Calculations on SrEu in Cmmm with DFT-PBE yield a density of electronic states g(E) within roughly 0.4 eV on either side of the Fermi level of 2.132 states/eV per atom and a highest spin magnetic moment among all atomic sites of 6.929 μ_B.
Calculations on La₇Ir₃ in P6₃mc with DFT-PBE yield a V/N of 29.8 Å³ per atom.
With GW (G₀W₀@PBEsol), we obtain for MgTe (magnesium telluride) in F4̄3m a computed lowest direct bandgap of 3.505 eV. In the lab, it shows a band gap of 3.5 eV (quoted in the Experimental column of Table 1).
With DFT-PBE, we obtain for RuNiCu in Fmm2 (at 5 GPa) a longest Ru bond length in the first coordination shell of 3.085 Å and a volumetric strain of -2.374 %.
With rev-vdW-DF2, we obtain for Ge₄Se₃Te in Pm (-1.2% biaxial strain in the (001) plane) (remark: doubtful: the gap is so narrow that the bands may be inverted) a hole effective mass (harmonic mean over directions) of 0.258 mₑ.
With WC, we obtain for BiInAsSb in R3m a computed band gap of 0.00 eV.
Calculations on LuCu₄Al₈ in I4/mmm (+1% biaxial strain in the (001) plane) with DFT-r2SCAN yield a cell parameter a of 8.798 Å, a cell parameter along the c axis of 5.036 Å, a density ρ of 5.496 g/cm³, an average nearest-neighbor distance of 2.617 Å, a min. Al–1NN distance of 2.550 Å and a longest Al bond length in the first coordination shell of 3.164 Å.
Calculations on Ni₃Ag₃Sn₂ in Pm with PET-OMat-S (machine-learned potential) yield a V/N of 16.1 Å³ per atom.
With DFT-PBEsol, we obtain for LaScO₃ (lanthanum scandate) in P3m1 (on the lattice of LaLuO3) (remark: doubtful) a hole effective mass (harmonic mean over directions) of 7.638 mₑ.
With DFT-PBEsol, we obtain for hcp iridium (-3% biaxial strain in the (0001) plane) a V/N of 13.6 Å³ per atom. Experimentally, unstrained Ir (Fm-3m) has a volume of 14.15 Å³/atom (diffraction).
With DFT-PBEsol, we obtain for GeSiO4 in Imm2 a computed band gap of 2.85 eV.
Calculations on InBN₂ in P3m1 (on the lattice of GaBN2) with WC yield a hole effective mass (harmonic mean over directions) of 0.615 mₑ.
Calculations on HfSiC₂ in P3m1 (-2% uniaxial strain along [0001]) with DFT-PBEsol yield a hole effective mass (harmonic mean over directions) of 2.102 mₑ, a strain energy of 2.378 meV/atom and a uniaxial stress σ (positive in tension) of -2.752 GPa.
With rVV10, we obtain for HfMo₅N₆ in C2/m a computed band gap of 0.00 eV.
Calculations on Co₃Si₂ in P6̄m2 with DFT-PBEsol yield a V/N of 11.5 Å³ per atom.
With DFT-r2SCAN, we obtain for Pb3HfTi2O9 in P4/mmm a hole effective mass (harmonic mean over directions) of 0.456 mₑ.